DFT results

r²SCAN+rVV10 run on Tl2PdSiS4 (I4/mcm) finished: calculated E_g = 0.60 eV
DFT-r2SCAN run on Ba2TiSnO6 (Amm2) finished: calculated E_g = 2.83 eV
DFT-HSE06 run on Li2HgZnSb2 (P-4m2) finished: calculated E_g = 0.18 eV
r²SCAN+rVV10 run on HgPdS2 (P21/c) finished: calculated E_g = 0.84 eV
DD-r²SCANH with spin-orbit coupling run on LiAuF4 (P42/m) finished: calculated E_g = 7.71 eV
GW (G₀W₀@r²SCAN) run on RhPS (Pmn21) finished: calculated E_g = 1.24 eV
DFT-HSE06 run on YTiO2N (P63/mmc) finished: calculated E_g = 2.09 eV
HSE06 with spin-orbit coupling run on AgSb2Se3Cl (P21/m) finished: calculated E_g = 0.81 eV
DFT-HSE06 run on ZnAl2Se4 (Fd-3m) finished: calculated E_g = 2.54 eV [experiment: ZnAl2Se4 (I-4): band gap = 3.52 eV (13 K, optical energy gap)]
DFT-PBE run on YCd3In4 (P4/mmm) finished: calculated E_g = 0.00 eV
DFT-HSE06 run on LaAgF4 (P21/m) finished: calculated E_g = 4.73 eV
DFT-HSE06 run on gamma-PdCl2 (P21/c) finished: calculated E_g = 2.09 eV
DFT-r2SCAN run on UCoNi2B2 (Cmmm) finished: calculated E_g = 0.00 eV
DFT-HSE06 run on Ca3AsCl3 (I4132) finished: calculated E_g = 2.69 eV
DFT-r2SCAN run on BaSr3Pd (Pm-3m) finished: calculated E_g = 0.00 eV
DFT-HSE06 run on CsCuMgTe2 (I-4m2) finished: calculated E_g = 2.78 eV
DD-r²SCANH with spin-orbit coupling run on Li2Sn2O5 (C2/m) finished: calculated E_g = 5.60 eV
DFT-r2SCAN run on BaNi2Ge2 (Pnma) finished: calculated E_g = 0.00 eV
DFT-HSE06 run on KUO3F (I4mm) finished: calculated E_g = 3.55 eV
DFT-r2SCAN run on Na5PbSb (P4/mmm) finished: calculated E_g = 0.00 eV
an optimally tuned hybrid run on beta-Li2TiO3 finished: calculated E_g = 5.42 eV
G0W0 with spin-orbit coupling run on Li2NbS3 (P-1) finished: calculated E_g = 0.99 eV
r²SCAN+rVV10 run on AgAlI4 (I-4) finished: calculated E_g = 3.52 eV
DFT-PBEsol run on Ba2Pt (P-3m1) finished: calculated E_g = 0.00 eV
DFT-HSE06 run on GaAlSb2 (R3m) finished: calculated E_g = 0.99 eV
DFT-HSE06 run on GeNCl (Pca21) finished: calculated E_g = 4.58 eV
DFT-HSE06 run on BeCO3 (R-3c) finished: calculated E_g = 6.66 eV
DFT-r2SCAN run on LiGaH4 (I41/a) finished: calculated E_g = 4.22 eV
DFT-HSE06 run on Hg3Cl2 (I4/mmm) finished: calculated E_g = 2.44 eV
r²SCAN+rVV10 run on La2Ni2I (P-6m2) finished: calculated E_g = 0.00 eV
DFT-HSE06 run on LiTlTe (F-43m) finished: calculated E_g = 1.20 eV
r²SCAN+rVV10 run on rutile CrO2 (P42/mnm) finished: calculated E_g = 0.00 eV